Task: estimate the PET-OMat-S (machine-learned potential) result for C54 TiSi2 (uniaxial strain ∥ [001]: -1%).
Answer: mean atomic volume 14.1 A^3/atom
Experimentally, unstrained TiSi2 (Fddd) has a volume of 14.14 Å³/atom (diffraction).

Q: What does PBEsol give for rutile (TiO2) (strained +4.5% in shear between [100] and [001])?
A: The calculated Eg (direct) is 1.809 eV.
When unstrained TiO2 (rutile, P42/mnm) is measured, the smallest direct gap is 3.2 eV.

Q: What does mBJ give for Ga2Sc2YN5 (space group R-3m)?
A: The electron band mass is 0.52 m0.

Q: What does PBE give for GaInAg2Te4 (space group Ama2)?
A: The length of lattice vector a is 9.145 Å, the b is 9.117 Å, the unit cell dimension c is 12.91 Å, the D_calc is 5.617 g/cm^3 and the avg. NN distance rNN is 2.728 Å.